DFT results

r2SCAN predicts that Rb2HgO2 (I4/mmm) has a density of 5.50 g/cm³, an energy above competing phases of -248 meV/atom and a cohesive energy of 2.68 eV/atom.
r2SCAN gives Pt6CuGa (Fm-3m) a formation energy of -0.28 eV per atom.
r2SCAN predicts that Ni3Ga7 (Im-3m) has a bulk modulus of 118 GPa.
r2SCAN+rVV10 gives Bi2MnSe4 (C2/m) a volume of 26.5 Å³ per atom.
r2SCAN predicts that BaZrTe3 (Pnma) (temperature: 300, doping: 20) has a calculated band gap with spin-orbit coupling, negative for an overlap of 0.08 eV.
the study of a defect (r2SCAN, against HSE06's band edges) predicts that interstitial Ni (Ni_{i}) in ordered Cd0.25Zn0.75S (P-43m) has a defect's formation energy in mid-gap, under the growth that favours it of 1.67 eV and an interstitial's formation energy in mid-gap, from its element of 1.67 eV.
r2SCAN gives LiCuIrO4 (Imma) a bulk modulus of 103 GPa.
r2SCAN+rVV10 gives TiGeTe4 (Cmc21) a volume of 28.3 Å³ per atom.
r2SCAN gives Co2TiGa (Fm-3m) a net magnetic moment of 0.00 μB per atom. As measured, it has a saturation moment per atom of 0.2 μB (L2_1).
r2SCAN predicts that bcc iron has a largest atomic moment of 2.81 μB, a magnetisation of 2.62 T, a size of the spin polarisation at Fermi level of 66 % and a lead of parallel spins over the best other order of 365 meV per magnetic atom. When it is measured, the ordered moment is 2.2 μB (for Fe, neutron scattering) and the saturation magnetisation is 2.16 T (α).
r2SCAN+rVV10 gives the (11-26) surface of LiTaTeO6 (R3) a surface energy of 1.57 J/m².
r2SCAN gives Sc2NiSi (P21/m) a bulk modulus of 101 GPa.
r2SCAN predicts that the (010) Ti3ON surface (Imm2) has a surface energy of 1.62 J/m².
r2SCAN predicts that HfTi2O6 (C2/m) has an electronic permittivity of 5.36, a lowest optical vibration at Γ of -100 cm⁻¹ and a highest vibration at Γ, with the longitudinal shift of 875 cm⁻¹.
r2SCAN predicts that the (001) MgZr2Be2 surface (P4/mbm) (slab: large) has an adsorption energy of F by r2SCAN of -3.053 eV.
r2SCAN gives Cu3TaTe4 (P-43m) (remark: another defect is cheaper) an energy of the cheapest swap of two unlike atoms of 3.04 eV.